With DFT (PBEsol), we obtain for Be₂SnSiPAs₃ in P1 a calculated bandgap of 0.54 eV.
When CO2 (Pa-3) is measured, the Poisson's ratio is 0.26 (80 K), the longitudinal speed of sound is 2.9 km/s (80 K, sound velocity measurement by Yamashita and Kato) and the transverse speed of sound is 1.65 km/s (80 K, sound velocity measurement by Yamashita and Kato). When CO2 (solid, Pa-3) is measured, the Debye temperature is 140 K (calorimetric, from low-temperature heat capacity). With GAM, we obtain for beta-cristobalite-like carbon dioxide a C33 of 326.9 GPa, a C44 of 178.9 GPa, a VRH Poisson's ratio of 0.161, a longitudinal sound velocity vl (polycrystalline) of 10.29 km/s, a vt (polycrystal) of 6.538 km/s and a ΘD (elastic) of 1083 K.